According to r²SCAN, KLiSiF6 (space group F-43m) has a volume per atom of 12.2 Å3/atom. At the r²SCAN level, PaPd2Bi (space group Fm-3m) (remark: the magnetic order is undecided) shows a max. atomic moment of 0.34 Bohr magnetons, a saturation magnetization of 0.00 T, an unsigned degree of spin polarisation at EF of 0.0 % and an energy advantage of parallel spin alignment over the best alternative arrangement of 0.0 meV per magnetic atom. At the r²SCAN+rVV10 level, YSnI (space group Pmmn) shows a theoretical density of 4.89 g cm⁻³, an energy relative to the most stable decomposition products of 252 meV per atom, a cohesive energy of 3.98 eV atom⁻¹ and a N(EF) of 0.21 per eV per atom. According to r²SCAN, phosphorus oxynitride (PON) (space group Cc) has a heat of formation of -1.28 eV atom⁻¹. In experiments on PON (alloy, I-42d), the formation enthalpy is -371.7 kJ/mol (298 K, high-temperature solution calorimetry in sodium molybdate melt). At the r²SCAN level, Na2(NO3)I (space group P2/c) shows a theoretical density of 2.99 g cm⁻³, an energy relative to the most stable decomposition products of 29 meV per atom and a cohesive energy of 3.50 eV atom⁻¹. According to r²SCAN, YNiRuGe2 (space group I-4m2) has a volume per atom of 16.7 Å3/atom. According to HSE06+D3, TaOF2 (space group C2/m) has a magnetization M of 0.00 Bohr magnetons per atom. According to r²SCAN+rVV10, Sr2SnP2 (space group Pnma) has a calculated smallest direct gap of 1.02 eV.